DFT results

Q: What does PW91 give for cubic SrTiO$_3$ [Pm-3m]?
A: The atomic volume is 12 Å³/atom.
When SrTiO3 (Pm-3m) is measured, the volume is 11.91 Å³/atom (diffraction).

Task: estimate the HSE06@PBE result for Al$_4$TeSe$_2$S [P3] (+1% (0001) biaxial strain).
Answer: calculated E$_g$^dir 1.829 eV

Task: estimate the SevenNet-l3i5 (machine-learned potential) result for HfWN$_2$ [P-6].
Answer: atomic volume 12 Å³/atom

Task: estimate the DFT (LDA) result for Cs$_2$HF [R-3m] (uniaxially strained by +1.2% along [0001]) (remark: doubtful; without LO-TO splitting).
Answer: highest optical phonon frequency at Γ 638 1/cm

Task: estimate the GFN1-xTB (tight binding) result for MoZrSe$_4$ [P-6m2] (-2% (0001) biaxial strain) (remark: doubtful: it relaxed to a cell whose proportions differ from the given one's by over 8%; without LO-TO splitting).
Answer: highest optical phonon frequency at Γ 280 1/cm

Q: What does DFT-PBE give for HfZr2Nb2N5 [Cm] (remark: doubtful: it includes the strain energy of another functional's geometry)?
A: The formation energy from the elements is -1.6 eV per atom.

Q: What does PET-OMAD-S (machine-learned potential) give for Sn7Si5 [P3m1] (-3% biaxial strain in the (0001) plane)?
A: The strain energy is 16.03 meV/atom and the mean in-plane stress (negative in compression) is -3.102 GPa.

Task: estimate the PET-OMat-S (machine-learned potential) result for Sc2InAl2N5 [C2/m] (-0.5% biaxial strain in the (010) plane).
Answer: atomic volume 11 Å³/atom

Q: What does DFT-PBEsol give for Ir$_5$CoAl$_6$ [Cmmm]?
A: The net magnetic moment μ is 0.0 μB/atom.

Q: What does DFT-PBE give for Ge$_2$InSbTe$_5$ [Cm] (+3% (100) biaxial strain)?
A: The cell length a is 13.47 Å, the unit cell dimension b is 6.273 Å, the unit cell dimension c is 10.07 Å, the density is 5.461 g cm⁻³, the mean distance to the closest neighbouring atom is 2.802 Å and the shortest Ge–neighbor distance in the first coordination shell is 2.734 Å.
Experiment gives unstrained Ge2InSbTe5 (trigonal, P-3m1) a density of 6.4356 g/cm³ (X-ray density from lattice parameters).

Q: What does DFT-PBEsol give for VSnS4 [Cmmm] (at 1.5 GPa)?
A: The electronic DOS in a window of about ±0.2 eV centered on the Fermi energy is 0.378 states/eV per atom, the degree of spin polarisation around E$_F$ is 62.52 % and the highest spin moment of any atom is 1.086 μB.

Task: estimate the DFT-PBEsol result for TiAlO₃ [R3c, No. 161] (uniaxial strain ∥ [1-100]: +1%).
Answer: net magnetic moment μ 0.2 μB/atom